Calculated properties

vdW-DF-C09 gives Mg5S2Se2Te (R3m) a formation energy of -1.28 eV/atom. r2SCAN+SOC gives YPt2Cu (I4/mmm) a formation energy of -0.77 eV/atom. HSE06 predicts that Bi2GeMg (I-42d) has a formation energy of 0.04 eV/atom. r²SCAN predicts that GeInKO6Si (C2) has a formation energy of -2.26 eV/atom. PBEsol gives Al2AsGa2Sb3 (Pmm2) a formation energy of -0.15 eV/atom. LDA gives Mg2SeTe (P4/mmm) a formation energy of -1.05 eV/atom. PBEsol predicts that Al2InNP2 (Imm2) has a formation energy of -0.53 eV/atom. HSE06 predicts that Cd3In2GaSb3S3 (Cm) (remark: doubtful: it includes the strain energy of another functional's geometry) has a formation energy of -0.46 eV/atom. PET-OMat-S (machine-learned potential) gives TiNbGe (I4/mmm) a formation energy of -0.51 eV/atom. HSE06+D3(BJ) predicts that AsSeCl (C2/m) has a formation energy of -0.38 eV/atom. LDA gives Ba2GeSe4 (P21/m) (remark: doubtful: it includes the strain energy of another functional's geometry) a formation energy of -1.34 eV/atom. PBEsol+D3 gives SbPO4 (antimony orthophosphate) (Cmcm) a formation energy of -1.92 eV/atom. PBEsol+D3 predicts that Bi2CdSr2 (Cmc21) (remark: doubtful: it includes the strain energy of another functional's geometry) has a formation energy of -0.74 eV/atom. SevenNet-l3i5 (machine-learned potential) predicts that Mg2TiZn6 (P6/mmm) has a formation energy of -0.15 eV/atom. PBEsol predicts that Ag2S2SeSr2 (C2/m) has a formation energy of -1.23 eV/atom. r²SCAN predicts that Al5N2AsSb2 (R3m) has a formation energy of -0.32 eV/atom. PET-MAD-S 1.6 (machine-learned potential) gives SnHgS2 (P-3m1) a formation energy of -0.37 eV/atom. r²SCAN predicts that BaNiSbSn (Cmcm) has a formation energy of -0.63 eV/atom. optB88-vdW gives Mg2Y (I4/mmm) a formation energy of -0.07 eV/atom. In the lab, Mg2Y (P63/mmc) shows a formation enthalpy of -36.01 kJ/mol (calorimetry). vdW-DF2 predicts that In2Ge2O7 (Fd-3m) has a formation energy of -1.71 eV/atom. optB88-vdW gives YNi4Si (Cmmm) (remark: doubtful: it includes the strain energy of another functional's geometry) a formation energy of -0.60 eV/atom. PBEsol gives AsLa2O2SbZn2 (P4mm) a formation energy of -1.83 eV/atom. SevenNet-0 (machine-learned potential) predicts that ZrAs (zirconium monoarsenide) (R3m) has a formation energy of -1.10 eV/atom. r²SCAN predicts that InAlAsP (P-4m2) has a formation energy of -0.51 eV/atom.